Calculated properties

We ran DFT (r2SCAN) on LuBi2O4Cl [P4/mmm] and found that its average volume per atom is 16.5 A^3/atom. Experimentally, it has a volume of 16.18 Å³/atom (diffraction). We ran DFT-PBEsol on Be2C [Fm-3m] (at 15 GPa) and found that its average volume per atom is 6.3 A^3/atom. As measured, Be2C (Fm-3m) at ambient pressure has a volume of 6.77 Å³/atom (diffraction). We ran DFT-PBEsol on InSn3 [I4/mmm] and found that its average volume per atom is 26.3 A^3/atom. We ran DFT (r2SCAN) on InBN2 [P-4m2] and found that its average volume per atom is 10.0 A^3/atom.